B3 ZnO
functional: r²SCAN
cell volume per atom: 11.9 A^3/atom
expt.: ZnO (P63mc): volume 11.80 Å³/atom (diffraction)